Computed values

marcasite-type RuAs₂ (Pnnm, no. 58), (100) face, film thickness 10.9 Å / PBEsol / surface energy: 2.3 J/m2
orthorhombic Hf₂CN (Pmmn, no. 59), (010) face, film thickness 4.6 Å / PBE / mean distance to the nearest neighbour: 2.204 Å / distance between the film's outermost nuclei: 2.352 Å / shortest distance between two atoms: 2.165 Å
rhombohedral Ga₅PAs₄ (R3m, no. 160) / PBE / calculated smallest direct gap: 0.676 eV [experimental value: GaP0.2As0.8 (alloy, F-43m): band gap = 1.65 eV (300 K, direct, electroreflectance)]
NbWS2Se2 (P-6m2), Sb substituting for W, 25% Sb / PBE+D3(BJ) / lattice constant a: 3.369 Å / lattice constant c: 12.11 Å / mean distance from the doped site to its 6 nearest neighbours: 2.697 Å / change in volume per atom: 3.490 %
orthorhombic CuAl₄ (Immm, no. 71), (001) face, film thickness 14.0 Å / r2SCAN (remark: doubtful: it includes the strain energy of another functional's geometry) / surface energy: 1.0 J/m2
chalcopyrite CuAlS₂ (I4̄2d, no. 122) / LDA / volume: 18 Å³/atom [experimental value: volume = 18.57 Å³/atom (diffraction)]
CdI2 (R3m), sheet, 1 layer / PBE+D3(BJ) (remark: doubtful) / hole mass (harmonic mean over directions): 2.062 m_e
orthorhombic W₂HfTiO₈ (Pmmm, no. 47) / AM05 (remark: doubtful: it includes the strain energy of another functional's geometry) / energy of mixing from WTiO4 and WHfO4 in the Pmmm structure: 3.786 meV/atom